Crystal & Symmetry & System & Method & Result & experiment \\
\hline
Cu3AsS4 & Pmn21 & +1% biaxial strain in the (100) plane, other dimensions held & HSE12s & theoretical Eg^dir 1.645 eV; strain energy 1.883 meV/atom; direction-averaged in-plane stress σip (positive for tension) 1.589 GPa & unstrained Cu3AsS4 (Pmn21): smallest direct gap 1.44 eV (optical and photocurrent spectra) \\
LuAuO2 & P63/mmc & - & PBE0+SOC & theoretical Eg^dir 3.942 eV & - \\
hexagonal zirconium sulfide ZrS2 & #186 & - & HSE06+D3 & theoretical Eg^dir 2.571 eV & - \\
rhombohedral ordered CdS0.75Se0.25 & #160 & - & MN15 & theoretical Eg^dir 2.862 eV & - \\